With hybrid DFT (HSE06), we obtain for CaZn3Te4 (P-4m2) a theoretical Eg of 2.13 eV. Calculations on zirconium disulfide (Fd-3m) with CAM-B3LYP yield a theoretical Eg of 3.87 eV. Experiment gives ZrS2 (1T, P-3m1) a band gap of 1.68 eV. Calculations on SrSnV2O8 (P-3m1) (-4.5% (11-20) biaxial strain) with hybrid DFT (HSE06) yield a theoretical Eg of 4.82 eV. Calculations on Rb4KH5 (R-3m) (-1% (0001) biaxial strain) with hybrid DFT (HSE06) yield a theoretical Eg of 3.94 eV. Calculations on Zr4Cu (I4/mmm) (in the Zr4Ag lattice) with hybrid DFT (HSE06) yield a theoretical Eg of 0.00 eV. With DFT (r2SCAN), we obtain for BeZn3Te4 (R3m) ([1-100]–[0001] shear strain: +4.5%) a theoretical Eg of 2.03 eV. Calculations on B3 magnesium telluride with DD-RSH-CAM yield a theoretical Eg of 3.84 eV. Measurements on it find a band gap of 3.6 eV. Calculations on In4SiGe3P4 (Cm) with hybrid DFT (HSE06) yield a theoretical Eg of 0.92 eV. With BLYP, we obtain for Y5GaN6 (P2/m) a theoretical Eg of 0.60 eV. With HSE03, we obtain for Ca3GeO (Imma) (+2.25% biaxial strain in the (001) plane, other dimensions held) a theoretical Eg of 0.50 eV. Experimentally, Ca3GeO (Imma) has an optical gap of 0.8 eV (from a Tauc plot for a direct gap, at room temperature, by diffuse reflectance, on a pressed powder). With rVV10+SOC, we obtain for MnFe2Pt3 (P2/m) (remark: not the ground state) a theoretical Eg of 0.00 eV. With hybrid DFT (HSE06), we obtain for zinc-blende SiGe (F-43m) (+3.6% uniaxial strain along [001]) a theoretical Eg of 0.87 eV. When Si0.5Ge0.5 (alloy, amorphous) is measured, the optical gap is 1.43 eV (film, hydrogenated a-Si,Ge:H, about 50 at.% Ge, magnetron sputtered, Tauc plot). Calculations on Ga3PSb2 (I-4m2) (at 1 GPa) with hybrid DFT (HSE06) yield a theoretical Eg of 0.93 eV. Calculations on Tl3SbSe3 (R3m) with hybrid DFT (HSE06) yield a theoretical Eg of 1.37 eV. With DFT (r2SCAN), we obtain for Na2CaSnSTe3 (Cm) (+3% (100) biaxial strain) a theoretical Eg of 1.26 eV. With hybrid DFT (HSE06), we obtain for RbBaSrTlI6 (R3) a theoretical Eg of 4.75 eV. With PBE0, we obtain for BeZn2SeTe2 (P63mc) a theoretical Eg of 2.45 eV. Calculations on Ta3C2P (P63/mmc) (in the Zr3C2P lattice) with HSE12s yield a theoretical Eg of 0.00 eV. Calculations on ramsdellite-type titanium dioxide (+1.2% (100) biaxial strain) with DD-RSH-CAM yield a theoretical Eg of 5.19 eV. Measurements on unstrained TiO2 (phase not stated) find a band gap of 3.03 eV (300 K). Calculations on Ge2C3 (C2/m) (in the Si2C3 lattice) with DFT (LDA) yield a theoretical Eg of 0.48 eV. Calculations on mercury telluride (F-43m) with revPBE0 yield a theoretical Eg of 0.65 eV. In experiments on HgTe (F-43m), the band gap is 0 eV (a semimetal, at an unstated temperature). With DFT-PBEsol, we obtain for Cd2Ni3Si (R-3m) a theoretical Eg of 0.00 eV. Calculations on AuHg2GaS4 (I-42m) with hybrid DFT (HSE06) yield a theoretical Eg of 0.56 eV. Calculations on In2NP (P3m1) (at 0.5 GPa) with hybrid DFT (HSE06) yield a theoretical Eg of 0.00 eV. Calculations on Mg2TaN3 (C2/m) with optB86b-vdW yield a theoretical Eg of 1.17 eV. Calculations on LuSeO3F (P21/m) with HISS yield a theoretical Eg of 6.21 eV. With HISS, we obtain for SnGe2Si5 (R3m) a theoretical Eg of 0.85 eV. Calculations on HgCdZn2Te4 (P-4m2) with DFT (LDA) yield a theoretical Eg of 0.26 eV. Calculations on ScNb2Ru3 (P4/mmm) (in the YNb2Ru3 lattice) with hybrid DFT (HSE06) yield a theoretical Eg of 0.00 eV. Calculations on lithium hafnium chloride (R-3) (-1% uniaxial strain parallel to [11-20]) with rVV10 yield a theoretical Eg of 3.90 eV. Calculations on SnPbYI7 (Cm) with HSEsol yield a theoretical Eg of 2.58 eV. With hybrid DFT (HSE06), we obtain for TiZr3S5Se3 (P3m1) a theoretical Eg of 0.67 eV.